Calculated properties

Within MACE-MPA-0 (machine-learned potential), Au2Co2TeO6 in No. 12 (remark: without LO-TO splitting) is found to have a highest zone-center phonon frequency of 584 cm⁻¹. Rb2TlAs in No. 38 was studied in SevenNet-0 (machine-learned potential) (remark: without LO-TO splitting), where its highest zone-center phonon frequency equals 129 cm⁻¹. 4H-ZnS in P63mc (started as P63mc) was studied in DFT-PBEsol (remark: without LO-TO splitting), where its highest zone-center phonon frequency equals 338 cm⁻¹. Experimentally, ZnS (F-43m) has a highest zone-centre phonon of 277 cm⁻¹ (Raman scattering at room temperature). Within PET-OMat-S (machine-learned potential), PbGa2 in No. 139 (remark: without LO-TO splitting) is found to have a highest zone-center phonon frequency of 110 cm⁻¹. Ba4PtAu in No. 12 was studied in DFT-PBEsol (remark: without LO-TO splitting), where its highest zone-center phonon frequency equals 103 cm⁻¹. Nb4W2CoPt in No. 166 was studied in DFT-PBEsol (remark: without LO-TO splitting), where its highest zone-center phonon frequency equals 216 cm⁻¹. Ru2Sn3Pb in Fmm2 was studied in hybrid DFT (HSE06) (remark: without LO-TO splitting), where its highest zone-center phonon frequency equals 225 cm⁻¹. C5H4N2O2 in No. 11 (at 3 gigapascals) was studied in rVV10 (remark: without LO-TO splitting), where its highest zone-center phonon frequency equals 3237 cm⁻¹.